Calculated properties

VMoTe4 in P-3m1, under biaxial strain of +1% in the (0001) plane by rev-vdW-DF2 -> average DOS within approximately ±0.4 eV of the Fermi level 0.345 states/eV per atom, spin polarization around the Fermi energy -18.41 %, largest on-site spin moment 0.852 μ_B, E(ε) − E(0) 2.004 meV atom⁻¹, mean in-plane normal stress in the tension-positive convention 1.297 GPa
NiCo2SiO4 in Fmm2 by DFT (PBEsol) (remark: doubtful: it relaxed to a cell whose proportions differ from the given one's by over 8%) -> formation enthalpy -1.2 eV atom⁻¹
Ni5Al6 in Immm by PET-OMat-S (machine-learned potential) -> softest optical mode frequency at q = 0 (negative if unstable) 135.1 cm⁻¹
Pt3SnZrSe10 in P3m1, under biaxial strain of +0.8% in the (0001) plane by GFN1-xTB (tight binding) (remark: doubtful: it relaxed to a cell whose proportions differ from the given one's by over 8%) -> calculated band gap 0.0 eV
BiAs7O12 in P1 by r2SCAN+D3(BJ) -> average electron effective mass 1.32 m_0
SnBePb2Te4 in P2/m by r2SCAN meta-GGA -> volume 30 A^3/atom
SnSiC2 in Pmm2 by r2SCAN+rVV10 -> volume 15 A^3/atom
alpha-GeSe in Pnma by GW (G0W0@r2SCAN) -> calculated lowest direct bandgap 1.347 eV [experimental value: smallest direct gap = 1.15 eV (single crystal, room-temperature absorption)]
In2ZnRh4Fe in P4/mmm by DFT-LDA -> average DOS within approximately ±0.2 eV of the Fermi level 0.340 states/eV per atom, spin polarization around the Fermi energy -44.85 %, largest on-site spin moment 3.251 μ_B
Ag3ClI2 in Imm2 by GW (G0W0@PBEsol) -> calculated lowest direct bandgap 2.276 eV
TaNb4C5 in I4/m by r2SCAN meta-GGA -> volume 11 A^3/atom
CrLiTl2H6 in P-3m1 by WC -> formation enthalpy 0.1 eV atom⁻¹
CuIn2Sb in Amm2 by HSE12s -> average Fermi velocity 7.820 10⁵ m/s
Lu4AgLi3Se8 in P-3m1 by PET-OMat-S (machine-learned potential) -> isotropic shear modulus μ (Hill approximation) 21.78 GPa, Young's modulus (Voigt–Reuss–Hill average) 56.33 GPa, elastic constant C11 96.23 GPa, elastic constant C12 32.20 GPa, elastic constant C13 18.97 GPa, elastic constant C33 80.17 GPa
Cu2Ta in Fd-3m, (110) plane strained biaxially by +1.6%, remaining dimensions unchanged by ADP (force field) -> E(ε) − E(0) 10.41 meV atom⁻¹, mean in-plane normal stress in the tension-positive convention 6.590 GPa
Pd3V in P6_3/mmc, under biaxial strain of -0.75% in the (0001) plane by SevenNet-0 (machine-learned potential) -> E(ε) − E(0) 1.405 meV atom⁻¹, mean in-plane normal stress in the tension-positive convention -2.050 GPa
Cd3Mg2Ba in P4/mmm, using the BaMg2Au3 cell parameters by r2SCAN meta-GGA -> average nearest-neighbour interatomic distance 2.956 Å, mean radius of the first coordination shell around the cadmium site 2.912 Å
Pt3SSe5 in Cm by r2SCAN+rVV10 -> formation enthalpy -0.5 eV atom⁻¹
Sr2La2NiW2O12 in R-3m, at 5 GPa by r2SCAN meta-GGA -> volume 12 A^3/atom
C12H10CuN12 in P-1, under biaxial strain of +0.75% in the (001) plane by PBE0-1/3 -> calculated band gap 5.7 eV
Al5AgTi4 in P4/mmm by r2SCAN+rVV10 -> calculated band gap 0.0 eV
cubic perovskite NbKO3 by PET-OMAD-S (machine-learned potential) -> volume 13 A^3/atom [experimental value: NbKO3 (P4mm): volume = 12.98 Å³/atom (diffraction)]
Sb2Sc2Se3Te3 in R3m, -1% biaxial strain in the (0001) plane by HSE06+D3 -> calculated band gap 0.8 eV
Be3N2 in P6_3/mmc, under biaxial strain of +3% in the (0001) plane by rSCAN -> average electron effective mass 0.35 m_0